DFT results

Within LDA, rock-salt InP in Fm-3m is found to have a c44 of 30.54 GPa.
wurtzite GaAs in P63mc (on the lattice of AlAs) was studied in MACE-MPA-0 (machine-learned potential), where its c44 equals 26.46 GPa, its Voigt-Reuss-Hill Poisson ratio ν_VRH equals 0.298, its polycrystalline longitudinal sound velocity equals 4.704 km s⁻¹, its polycrystalline shear wave velocity equals 2.525 km s⁻¹ and its Debye temperature from elastic constants equals 293.0 K. Measurements on unstrained GaAs (F-43m) find a Poisson's ratio of 0.24, a longitudinal speed of sound of 5.24 km/s, a transverse speed of sound of 3.35 km/s (300 K) and a Debye temperature of 362 K (273.2 K, calorimetric).
ordered InSb0.5P0.5 in P-4m2 was studied in PET-OMAD-S (machine-learned potential), where its c44 equals 29.72 GPa, its Voigt-Reuss-Hill Poisson ratio ν_VRH equals 0.301, its Vickers hardness H_V from an empirical formula equals 3.541 GPa, its polycrystalline longitudinal sound velocity equals 3.927 km s⁻¹, its polycrystalline shear wave velocity equals 2.095 km s⁻¹ and its Debye temperature from elastic constants equals 225.0 K.
Within PET-OMat-S (machine-learned potential), Zr2AgIn in P4mm is found to have a c44 of 38.84 GPa and a Voigt-Reuss-Hill Poisson ratio ν_VRH of 0.420.
HfZr2WF12 in R-3m was studied in PET-OMat-S (machine-learned potential) (remark: doubtful: it relaxed to a cell whose proportions differ from the given one's by over 8%), where its c44 equals 59.73 GPa, its Voigt-Reuss-Hill Poisson ratio ν_VRH equals 0.375, its polycrystalline longitudinal sound velocity equals 4.900 km s⁻¹, its polycrystalline shear wave velocity equals 2.189 km s⁻¹ and its Debye temperature from elastic constants equals 276.4 K.
AuIn2 in Fm-3m was studied in GGA-PBE, where its c44 equals 19.94 GPa, its Voigt-Reuss-Hill Poisson ratio ν_VRH equals 0.345, its polycrystalline longitudinal sound velocity equals 2.894 km s⁻¹, its polycrystalline shear wave velocity equals 1.407 km s⁻¹ and its Debye temperature from elastic constants equals 161.1 K. In the lab, AuIn2 (Fm-3m) shows a Debye temperature of 187 K (CaF2 type, calorimetric, extrapolated to 0 K).
Within GGA-PBE, InBAsSb in R3m is found to have a c44 of 32.79 GPa, a Voigt-Reuss-Hill Poisson ratio ν_VRH of 0.251, a Vickers hardness H_V from an empirical formula of 5.544 GPa, a polycrystalline longitudinal sound velocity of 4.433 km s⁻¹, a polycrystalline shear wave velocity of 2.556 km s⁻¹ and a Debye temperature from elastic constants of 293.7 K.
Within SevenNet-l3i5 (machine-learned potential), In5GaN6 in R3 is found to have a c44 of 49.48 GPa, a Voigt-Reuss-Hill Poisson ratio ν_VRH of 0.316, a Vickers hardness H_V from an empirical formula of 8.354 GPa, a polycrystalline longitudinal sound velocity of 5.593 km s⁻¹, a polycrystalline shear wave velocity of 2.899 km s⁻¹ and a Debye temperature from elastic constants of 389.1 K.
ilmenite-type MgSnO3 in R-3 was studied in rigid-ion Morse (force field), where its c44 equals 53.87 GPa, its Voigt-Reuss-Hill Poisson ratio ν_VRH equals 0.301, its polycrystalline longitudinal sound velocity equals 6.606 km s⁻¹, its polycrystalline shear wave velocity equals 3.525 km s⁻¹ and its Debye temperature from elastic constants equals 520.1 K.
Within PET-MAD-S 1.6 (machine-learned potential), KGaF4 in I-4m2 is found to have a c44 of 15.93 GPa.
Within PET-MAD-S 1.6+D3(BJ) (machine-learned potential), ordered InSe0.5S0.5 in R3m is found to have a c44 of 10.00 GPa and a Voigt-Reuss-Hill Poisson ratio ν_VRH of 0.277.
Ta3Mo3C4Si2 in P-3m1 was studied in SevenNet-l3i5 (machine-learned potential), where its c44 equals 102.5 GPa.
Within SevenNet-0 (machine-learned potential), MoCo2Al in P4/mmm is found to have a c44 of 39.40 GPa, a Voigt-Reuss-Hill Poisson ratio ν_VRH of 0.368, a polycrystalline longitudinal sound velocity of 4.867 km s⁻¹, a polycrystalline shear wave velocity of 2.222 km s⁻¹ and a Debye temperature from elastic constants of 323.1 K.
Within LDA, Ca2SrPBi in P4/mmm is found to have a c44 of 14.55 GPa, a Voigt-Reuss-Hill Poisson ratio ν_VRH of 0.257, a polycrystalline longitudinal sound velocity of 4.089 km s⁻¹, a polycrystalline shear wave velocity of 2.338 km s⁻¹ and a Debye temperature from elastic constants of 248.8 K.
Y2AlN3 in I4/mmm was studied in PET-OMat-S (machine-learned potential), where its c44 equals 121.1 GPa.
Within SevenNet-0 (machine-learned potential), WSiC2 in P-4m2 is found to have a c44 of 36.30 GPa.
HfTaCSi in R3m was studied in SevenNet-l3i5 (machine-learned potential), where its c44 equals 99.47 GPa, its Voigt-Reuss-Hill Poisson ratio ν_VRH equals 0.302, its polycrystalline longitudinal sound velocity equals 4.970 km s⁻¹, its polycrystalline shear wave velocity equals 2.647 km s⁻¹ and its Debye temperature from elastic constants equals 358.6 K.
Within SevenNet-0 (machine-learned potential), Eu2OSe in R-3m is found to have a c44 of 34.56 GPa, a Voigt-Reuss-Hill Poisson ratio ν_VRH of 0.350, a polycrystalline longitudinal sound velocity of 3.512 km s⁻¹, a polycrystalline shear wave velocity of 1.688 km s⁻¹ and a Debye temperature from elastic constants of 200.7 K.
LuGa3 in Pm-3m was studied in rev-vdW-DF2, where its c44 equals 39.65 GPa, its Voigt-Reuss-Hill Poisson ratio ν_VRH equals 0.268, its polycrystalline longitudinal sound velocity equals 3.757 km s⁻¹, its polycrystalline shear wave velocity equals 2.116 km s⁻¹ and its Debye temperature from elastic constants equals 266.1 K. Experiment gives it a Debye temperature of 232 K (cubic AuCu3-type, single crystal, calorimetric, specific heat).
Fe3Co3O8 in R-3m was studied in SevenNet-0 (machine-learned potential), where its c44 equals 32.96 GPa.
Within SevenNet-l3i5 (machine-learned potential), YBa2NbO6 in P4/mmm is found to have a c44 of 54.63 GPa, a Voigt-Reuss-Hill Poisson ratio ν_VRH of 0.265, a polycrystalline longitudinal sound velocity of 6.219 km s⁻¹, a polycrystalline shear wave velocity of 3.518 km s⁻¹ and a Debye temperature from elastic constants of 463.8 K.
Within MACE-MPA-0 (machine-learned potential), MnMoCS in P-6m2 is found to have a c44 of 18.95 GPa.
Within GGA-PBEsol, RbN2 in I4/mmm is found to have a c44 of 4.69 GPa.
In5GaAlN7 in R3m was studied in MACE-MPA-0 (machine-learned potential), where its c44 equals 45.72 GPa.